cristobalite-type boron arsenate [#82], pressurized to 3 GPa
functional: GGA-PBEsol
second-order elastic constant C33: 118.7 GPa
second-order elastic constant C44: 54.92 GPa
Poisson's ratio from the Hill-averaged bulk and shear moduli: 0.227
polycrystalline longitudinal sound velocity: 5.592 km/s
polycrystalline shear wave velocity: 3.324 km/s
Debye temperature ΘD from the average sound velocity: 492.7 K

rhombohedral ordered Sc0.5In0.5N [#160], -0.8% equibiaxial strain in (0001)
functional: GGA-PBEsol
second-order elastic constant C33: 240.1 GPa
second-order elastic constant C44: 32.54 GPa
strain energy per atom: 1.669 meV/atom
direction-averaged in-plane stress σip (positive for tension): -2.220 GPa
Poisson's ratio from the Hill-averaged bulk and shear moduli: 0.362
polycrystalline longitudinal sound velocity: 6.255 km/s

wurtzite ZnTe [P63mc]
functional: LDA
second-order elastic constant C33: 111.2 GPa
second-order elastic constant C44: 20.80 GPa
Poisson's ratio from the Hill-averaged bulk and shear moduli: 0.304
polycrystalline longitudinal sound velocity: 3.905 km/s
polycrystalline shear wave velocity: 2.073 km/s
Debye temperature ΘD from the average sound velocity: 229.9 K
observed: ZnTe (F-43m): Poisson's ratio = 0.3, longitudinal speed of sound = 3.8 km/s (298 K), Debye temperature = 230 K (calorimetric, low-temperature heat capacity)

chalcopyrite CuGaS2 [I-42d]
functional: GGA-PBEsol
second-order elastic constant C33: 119.4 GPa
second-order elastic constant C44: 52.41 GPa
Poisson's ratio from the Hill-averaged bulk and shear moduli: 0.310
polycrystalline longitudinal sound velocity: 5.550 km/s
polycrystalline shear wave velocity: 2.912 km/s
Debye temperature ΘD from the average sound velocity: 368.0 K
observed: Debye temperature = 356 K (limit T to 0 K)